[r2SCAN+rVV10] ZnTiNb2O8 [C2/c], (010) surface, against: Si: E_vac − E_VBM (semilocal DFT) = 7.46 eV, electron affinity (semilocal DFT) = 4.17 eV
[r2SCAN+rVV10] tetragonal Cd4Te3S [P-4m2]: bulk elastic modulus = 47 GPa
[r2SCAN] titanium(III) nitride, (1 0 0)-oriented surface (remark: on (100), N next to Ti, H to N and Ti): activation barrier Ea for NH3(ads) dissociation calculated with the r2SCAN functional = 0.97 eV, NH3 dissociation barrier starting from the gas-phase molecule at the r2SCAN level = 0.29 eV, ETS for NH3 dissociation in r2SCAN = 0.286 eV
[r2SCAN] CuAlSiO4 [I-4], no spin: calculated Eg (direct) = 1.50 eV
[r2SCAN] D019 Ti3Ga [P63/mmc], (30-31) surface: surface formation energy = 2.09 J m⁻²
[r2SCAN+rVV10] monoclinic MgSb2Se4 [C2/m]: magnetization M = 0.00 μB per atom
[r2SCAN] orthorhombic TiIrZn2 [Pmmn]: mean atomic volume = 14.2 Å³/atom
[r2SCAN] ScNi6Zn6 [Immm]: magnetization M = 0.00 μB per atom
[r2SCAN] orthorhombic LiMnHfSe4 [Imma]: D_calc = 5.68 g cm⁻³, energy above the convex hull of competing phases = 33 meV/atom, cohesive energy = 4.27 eV per atom
[r2SCAN] orthorhombic NdMn4Si2 [Cmmm]: elastic shear modulus = 70 GPa, Young's modulus (Y) = 164 GPa
[PBEsol] orthorhombic NbSi [Cmcm]: D_calc = 6.64 g cm⁻³, D(EF) = 0.56 per eV per atom
[a hybrid's calculation of manganese's light (HSE06 ΔSCF on r2SCAN+U's structure, scaled to measurement)] Ca3(TeO3)2Br2 [C2/m]: Mn²⁺ emission energy = 1.937 eV